Calculations on LiScPt in P21/m with HSE06 yield a mean atomic volume of 17 Å³/atom. With BLYP, we obtain for MgCoO$_2$ in P4/mmm, no. 123 (remark: not the ground state) a magnetic moment per atom of 0.5 Bohr magnetons per atom. With LDA, we obtain for chalcopyrite CdGeAs2 in I-42d (+3.6% shear strain between [001] and [110]) (remark: without LO-TO splitting) an ω$_{max}$(Γ) of 269 cm^-1. Experimentally, unstrained CdGeAs2 (I-42d) has a highest zone-centre phonon of 273.7 cm⁻¹ (room-temperature micro-Raman). With vdW-DF-cx, we obtain for CsAuTe$_2$Se in C2/c, no. 15 (remark: doubtful: it includes the strain energy of another functional's geometry) a ΔE$_{mix}$ vs. C2/c CsAuSe$_3$ and C2/c CsAuTe$_3$ of 5.63 meV per atom.